Computed values

Compound & Space group & experimental value & Method & Superconducting temperature by isotropic Eliashberg theory in r2SCAN [K] \\
\hline
Zr$_{4}$MgN$_{5}$ & No. 87 & - & isotropic Eliashberg theory in r²SCAN & 2.7 \\
Hf$_{4}$N$_{3}$ & No. 139 & - & isotropic Eliashberg theory in r²SCAN & 5.7 \\
ZnIr$_{3}$Sm$_{3}$ & No. 63 & - & isotropic Eliashberg theory in r²SCAN & 2.6 \\
ordered Hf$_{0.8}$Zr$_{0.2}$N & No. 87 & - & isotropic Eliashberg theory in r²SCAN & 10.9 \\
ZrSc$_{4}$N$_{5}$ & No. 71 & - & isotropic Eliashberg theory in r²SCAN & 0.0 \\
GaPtSm & No. 62 & - & isotropic Eliashberg theory in r²SCAN & 1.3 \\
Ga$_{8}$Ag$_{3}$Mg$_{3}$ & No. 71 & - & isotropic Eliashberg theory in r²SCAN & 0.2 \\
RhGe & No. 62 & superconducting temperature 0.96 K & isotropic Eliashberg theory in r²SCAN & 2.1 \\
LaRhSi & P213 & superconducting temperature 4.35 K (cubic) & isotropic Eliashberg theory in r²SCAN & 0.0 \\
Zr2SnN & P63/mmc & - & isotropic Eliashberg theory in r²SCAN & 2.2 \\
TiScN$_{2}$ & No. 166 & - & isotropic Eliashberg theory in r²SCAN & 1.8 \\
GaPtTh & No. 189 & - & isotropic Eliashberg theory in r²SCAN & 0.0 \\
ordered Hf$_{0.75}$Zr$_{0.25}$N & No. 194 & - & isotropic Eliashberg theory in r²SCAN & 4.1 \\
C15 Pt$_{2}$Ca & No. 227 & - & isotropic Eliashberg theory in r²SCAN & 0.8 \\
Ti$_{2}$ScN$_{3}$ & No. 71 & - & isotropic Eliashberg theory in r²SCAN & 4.3 \\
Tc$_{2}$Ge & No. 139 & - & isotropic Eliashberg theory in r²SCAN & 2.7 \\
Sn$_{5}$Ni$_{6}$Er$_{3}$ & No. 71 & - & isotropic Eliashberg theory in r²SCAN & 0.5 \\
Zr$_{8}$C$_{4}$O$_{3}$ & No. 166 & - & isotropic Eliashberg theory in r²SCAN & 0.5 \\
Pd$_{5}$BaGe$_{3}$ & No. 63 & - & isotropic Eliashberg theory in r²SCAN & 0.2 \\
HfNb2C3 & P-3m1 & - & isotropic Eliashberg theory in r²SCAN & 7.1 \\
Nb$_{3}$Te$_{2}$ & No. 139 & - & isotropic Eliashberg theory in r²SCAN & 1.3 \\
InPd$_{5}$P & No. 123 & - & isotropic Eliashberg theory in r²SCAN & 0.0 \\
VHfB$_{4}$ & No. 191 & - & isotropic Eliashberg theory in r²SCAN & 0.2 \\
SrErZn4 & P6/mmm & - & isotropic Eliashberg theory in r²SCAN & 0.2 \\